HSE predicts that mercury incorporated on the zinc sublattice in AgBa3Sr3Zn2 (P31m) (1-in-6 replacement) has a D(E) averaged from about 0.4 eV below to about 0.4 eV above EF of 1.064 states/eV per atom. GGA-PBEsol gives Sn5Sr3 (Cmcm) a V/N of 30.3 Å³ per atom. Experiment gives it a volume of 30.90 Å³/atom (diffraction). r²SCAN predicts that platinum incorporated on the palladium sublattice in Pd2Si2Y (I4/mmm) (10% Pt-doped) has a cell length a of 4.147 Å, a lattice parameter c of 9.885 Å, an average distance from the impurity site to the 4 nearest atoms of 2.442 Å and a relative change in volume per atom of 0.215 %. HSE06+D3(BJ) predicts that In7Se8V (Pm) (middle impurity pair) has a theoretical maximum gap around the Fermi energy of 0.935 eV, a theoretical ε(lowest unoccupied) − ε(highest occupied) of 0.935 eV, a M_tot per cell of 4 Bohr magnetons and a largest on-site spin moment of 2.084 Bohr magnetons. HSE gives the neutral germanium vacancy in CuGe2MnY (I-4m2) (pure-element reservoirs, 25-atom supercell) (remark: doubtful: it includes the strain energy of another functional's geometry) an E_form of 1.07 eV. vdW-DF-cx predicts that ruthenium incorporated on the iridium sublattice in IrLaO4 (P21/c) (1-in-4 replacement) (remark: doubtful: it includes the strain energy of another functional's geometry) has a substitutional energy of -0.78 eV. r2SCAN-L predicts that zinc incorporated on the indium sublattice in InPd7 (Fm-3m) (1-in-4 replacement) has a D(E) averaged from about 0.4 eV below to about 0.4 eV above EF of 1.196 states/eV per atom. GGA-PBEsol predicts that cadmium incorporated on the aluminum sublattice in AlAsIn3Sb3 (Pmm2) (1-in-4 replacement) (remark: doubtful) has a substitutional energy of 0.42 eV. PBEsol+D3 predicts that a (11-20)-oriented surface of AsCsZn (P-6m2) (d_slab = 4.2 Å) has an electron affinity (EA) of 0.97 eV. PBEsol+DMFT gives Ti2Cr2C3 (C2/m) a highest long-lived on-site d-electron moment in the paramagnetic (PM) phase of 0.281 Bohr magnetons, a largest instantaneous d-shell magnetic moment of 1.888 Bohr magnetons and a quasiparticle mass enhancement 1/Z of 1.262. HSE predicts that Al6MoZr (P4/mmm) has a D(E) averaged from about 0.4 eV below to about 0.4 eV above EF of 0.206 states/eV per atom. GGA-PBEsol predicts that zinc incorporated on the copper sublattice in Ca3Cu2 (P4/mbm) (1-in-12 replacement) has a substitutional energy of -0.30 eV. HSE gives a (11-20)-oriented surface of Cd2CsKP2 (P-3m1) (d_slab = 4.4 Å) a theoretical smallest direct gap of 1.555 eV. GGA-PBEsol gives cadmium incorporated on the platinum sublattice in L12 Fe3Pt (Pm-3m) (1-in-8 replacement) a cell length a of 3.680 Å, an average distance from the impurity site to the 12 nearest atoms of 2.630 Å and a relative change in volume per atom of 0.533 %. HSE06+D3(BJ) predicts that Ta2MoWS8 (Pmm2) has a theoretical band-gap energy of 0.00 eV. WC predicts that a (010)-oriented surface of Bi2Rh2Sr (P21/m) (d_slab = 9.5 Å) has a D(E) averaged from about 0.2 eV below to about 0.2 eV above EF of 0.747 states/eV per atom. HSE gives sodium incorporated on the barium sublattice (site 1 of 3) in hexagonal perovskite Ba5O15Ta4 (1-in-5 replacement) (remark: doubtful) a M_tot per cell of 1 Bohr magnetons. SOGGA predicts that Na substituting for Hf in Hf2ZrIr9 (P4/mmm) (1 in 4) has a D(E) averaged from about 0.4 eV below to about 0.4 eV above EF of 0.825 states/eV per atom. AM05 predicts that C16GeMg16N31 (R3m) has a theoretical maximum gap around the Fermi energy of 2.051 eV and a theoretical ε(lowest unoccupied) − ε(highest occupied) of 0.000 eV. TASK predicts that a (100)-oriented surface of AsIn2Sb (P4/nmm) (d_slab = 8.5 Å) (remark: doubtful) has an electron work function of 4.31 eV. BEEF-vdW predicts that chlorine incorporated on the oxygen sublattice in FOSc (P41212) (25% Cl-doped) has a M_tot per cell of 1 Bohr magnetons and a largest on-site spin moment of 0.294 Bohr magnetons. PET-OMat-S (machine-learned potential) gives Sc3VRu4 (P4/mmm) a lowest optical-branch frequency at the BZ center (negative for an imaginary mode) of 64.86 1/cm. vdW-DF3-opt2 gives delta-MoN (P63mc) a D(E) averaged from about 0.4 eV below to about 0.4 eV above EF of 0.390 states/eV per atom. r²SCAN gives the neutral gold vacancy in AuBi2K2Rb3 (R-3m) (32-atom supercell) a theoretical ε(lowest unoccupied) − ε(highest occupied) of 0.202 eV. r2SCAN+SOC gives the neutral gallium vacancy in GaLa5Pd2 (Fmmm) (pure-element reservoirs, 32-atom supercell) an E_form of 2.23 eV. r2SCAN+rVV10 predicts that Mo3S5Se5Ti2 (Cm) has a ρ_calc of 5.125 g/cm^3, an average nearest-neighbor distance of 2.422 Å, a cell length a of 13.81 Å, a unit-cell parameter b of 3.334 Å, a lattice parameter c of 13.24 Å and a ∠(a, c) of the conventional cell of 93.73 degrees. HSE03 predicts that the neutral vanadium vacancy in C3Nb2VW (R3m) (28-atom supercell) has a D(E) averaged from about 0.4 eV below to about 0.4 eV above EF of 0.366 states/eV per atom. r²SCAN gives the (110) surface of V8Al (I4/mmm) (12.6 Å film) a surface energy γ of 2.94 J m⁻². HSE predicts that a (11-20)-oriented surface of Al4CoRhRu2 (R3m) (d_slab = 8.3 Å) (remark: doubtful: it includes the strain energy of another functional's geometry) has a surface energy γ of 2.56 J m⁻². GGA-PBEsol predicts that antimony incorporated on the selenium sublattice in Pb8SSe3Te4 (R-3m) (1-in-6 replacement) (remark: doubtful) has a substitutional energy of 1.65 eV. N12 gives vanadium incorporated on the chromium sublattice in CCrHfN (Cm) (1-in-8 replacement) (remark: doubtful: it includes the strain energy of another functional's geometry) a substitutional energy of -0.95 eV. r²SCAN predicts that zinc incorporated on the iron sublattice in Fe2P4Sr (I4/mmm) (1-in-8 replacement) has a cell length a of 6.690 Å, a lattice parameter c of 5.374 Å, an average distance from the impurity site to the 4 nearest atoms of 2.341 Å and a relative change in volume per atom of 3.710 %.